Computed values

| crystal | space group | functional | calculated lowest direct bandgap [eV] | observed |
|---|---|---|---|---|
| hexagonal GaAl2N3 | P6_3mc | PBEsol+D3 | 3.407 | GaAl2N3 (alloy, P63mc): band gap = 4.87 eV (film, optical transmittance and reflectance) |